{"compound": "alpha-ZrNI", "space_group": "Pmmn", "system": "temperature: 300, bands: hse06, carriers: electrons, doping: 18", "method": "perturbation theory (r2SCAN)", "electronic permittivity, as AMSET was given it": 6.0}
{"compound": "SSe11", "space_group": "#3", "system": "temperature: 600, bands: hse06, carriers: holes, doping: 19", "method": "perturbation theory (r2SCAN)", "electronic permittivity, as AMSET was given it": 10.0}
{"compound": "CHf2Se", "space_group": "#194", "system": "start: r²SCAN", "method": "G₀W₀@r2SCAN", "lifetime of electrons at 2 eV by G0W0 [fs]": 12.2, "inelastic mean free path of electrons at 2 eV by G0W0 [nm]": 6.1, "lifetime of holes at 2 eV by G0W0 [fs]": 9.6, "inelastic mean free path of holes at 2 eV by G0W0 [nm]": 5.4, "inelastic mean free path of electrons at 5 eV by G0W0 [nm]": 1.0}
{"compound": "lanthanum orthoniobate", "space_group": "#36", "method": "r2SCAN", "calculated band gap [eV]": 3.43, "experiment": "LaNbO4 (monoclinic fergusonite, C2/c): band gap 4.35 eV (powder, UV-vis diffuse reflectance)"}
{"compound": "N26Sc20Zr7", "space_group": "#166", "method": "r2SCAN", "density [g/cm³]": 5.06, "energy above competing phases [meV/atom]": 7, "cohesive energy [eV/atom]": 6.74, "states at Fermi level [per eV per atom]": 0.17}
{"compound": "Cu11Zn3GeS15", "space_group": "Cm", "method": "r2SCAN", "transmittance of daylight through a film 200 nm thick [%]": 15, "reflectance at 555 nm [%]": 5}
{"compound": "Pb2Ce2N2Se3", "space_group": "R-3m", "system": "temperature: 600, bands: hse06, carriers: electrons, doping: 19", "method": "perturbation theory (r2SCAN)", "electronic permittivity, as AMSET was given it": 14.1}
{"compound": "GaO", "space_group": "Aea2", "system": "temperature: 300", "method": "r2SCAN", "lattice thermal conductivity in its best direction at 300 K by the Boltzmann equation in r2SCAN [W/(m K)]": 26.04, "mean lattice thermal conductivity with one isotope of each element at 300 K by the Boltzmann equation in r2SCAN [W/(m K)]": 24.14, "share of the heat-carrying phonons' scattering that is by four-phonon collisions at 300 K by the Boltzmann equation in r2SCAN [%]": 6.3, "free path beyond which half of the heat is carried at 300 K by the Boltzmann equation in r2SCAN [nm]": 127.9, "lattice thermal conductivity along a at 300 K by the Boltzmann equation in r2SCAN [W/(m K)]": 24.35, "lattice thermal conductivity along b at 300 K by the Boltzmann equation in r2SCAN [W/(m K)]": 20.92}
{"compound": "ScMgAl2", "space_group": "P4/mmm", "system": "(211) surface", "method": "r2SCAN+rVV10", "surface energy [J/m²]": 1.58}
{"compound": "Al4Ge2SiBS4", "space_group": "P3m1", "system": "spin-orbit: if heavy", "method": "linear response in r2SCAN", "electron-phonon coupling λ": 0.24}
{"compound": "SiO2", "space_group": "R32", "method": "r2SCAN", "net magnetic moment [μB per atom]": 0.00}
{"compound": "BiNb3NiO13Pb3", "space_group": "#7", "method": "r2SCAN", "largest atomic moment [μB]": 1.64, "magnetisation [T]": 0.00, "lead of parallel spins over the best other order [meV per magnetic atom]": -4}
{"compound": "ordered TiGe0.25Si1.75", "space_group": "#2", "method": "G₀W₀@r2SCAN", "lifetime of electrons at 2 eV by G0W0 [fs]": 8.3, "inelastic mean free path of electrons at 2 eV by G0W0 [nm]": 2.0, "inelastic mean free path of electrons at 5 eV by G0W0 [nm]": 0.9, "lifetime of holes at 2 eV by G0W0 [fs]": 11.3, "inelastic mean free path of holes at 2 eV by G0W0 [nm]": 5.3}
{"compound": "Rb7BaHfNb7O24", "space_group": "R3m", "method": "r2SCAN", "formation energy [eV per atom]": -2.82}
{"compound": "Au3Ga", "space_group": "#64", "method": "r2SCAN", "density [g/cm³]": 15.98, "energy above competing phases [meV/atom]": 54, "cohesive energy [eV/atom]": 3.34, "states at Fermi level [per eV per atom]": 0.31}
{"compound": "sodium ferrite", "space_group": "#33", "method": "PBEsol+U", "electronic permittivity": 4.30, "lowest optical vibration [cm⁻¹]": 97, "highest vibration at Γ, with the longitudinal shift [cm⁻¹]": 719, "polar coupling factor 1/ε∞ − 1/ε0": 0.104}
{"compound": "C4CdN8Zn3", "space_group": "#121", "method": "HSE06", "calculated band gap [eV]": 3.95}
{"compound": "Ga4Se4Si", "space_group": "#82", "method": "HSEsol", "electronic permittivity": 7.85, "lowest optical vibration at Γ [cm⁻¹]": 82, "highest vibration at Γ, with the longitudinal shift [cm⁻¹]": 415}
{"compound": "O7TiV2", "space_group": "#33", "method": "r2SCAN+U", "bulk modulus [GPa]": 38}
{"compound": "chromium orthoniobate", "space_group": "#109", "method": "r2SCAN+U", "largest atomic moment [μB]": 2.41, "magnetisation [T]": 0.00, "lead of parallel spins over the best other order [meV per magnetic atom]": -1}
{"compound": "Ni5O8", "space_group": "C2/m", "method": "r2SCAN+U", "density [g/cm³]": 5.69, "energy above competing phases [meV/atom]": 83}
{"compound": "Ba5Bi6KO18", "space_group": "#143", "method": "r2SCAN", "density [g/cm³]": 7.71, "energy above competing phases [meV/atom]": 2, "cohesive energy [eV/atom]": 4.41, "states at Fermi level [per eV per atom]": 0.11}
{"compound": "AsSSc", "space_group": "#156", "method": "r2SCAN", "density [g/cm³]": 3.96, "cohesive energy [eV/atom]": 4.75, "states at Fermi level [per eV per atom]": 0.20}
{"compound": "HoLiMgN4W", "space_group": "#33", "method": "r2SCAN", "remark": "without LO-TO splitting", "highest zone-center phonon frequency [cm⁻¹]": 904}
{"compound": "MgTaN2", "space_group": "P63/mmc", "system": "no spin", "method": "r2SCAN", "calculated band gap [eV]": 0.00}
{"compound": "MgNiO6Pr2", "space_group": "#148", "method": "r2SCAN", "density [g/cm³]": 6.82, "energy above competing phases [meV/atom]": -46}
{"compound": "FeTe", "space_group": "I-4m2", "method": "r2SCAN", "remark": "the magnetic order is undecided", "net magnetic moment [μB per atom]": 0.00}
{"compound": "Hf3Na4O9", "space_group": "#19", "method": "r2SCAN0", "formation energy [eV per atom]": -2.77}
{"compound": "MgN4Ta3", "space_group": "#194", "method": "r2SCAN, from the Fermi surface", "mean plasma frequency [eV]": 3.14}
{"compound": "HfLi2NiO4", "space_group": "#13", "system": "temperature: 300", "method": "Boltzmann equation in r2SCAN+U", "mean width of the phonons, as a share of their frequency, in r2SCAN+U at 300 K [%]": 8.1}
{"compound": "Cr2F8Pd", "space_group": "#2", "method": "r2SCAN+U", "largest atomic moment [μB]": 2.39, "magnetisation [T]": 0.00, "lead of parallel spins over the best other order [meV per magnetic atom]": -7}
{"compound": "B2CoFe", "space_group": "#26", "method": "PBEsol", "shear modulus [GPa]": 148.8, "Young's modulus [GPa]": 387}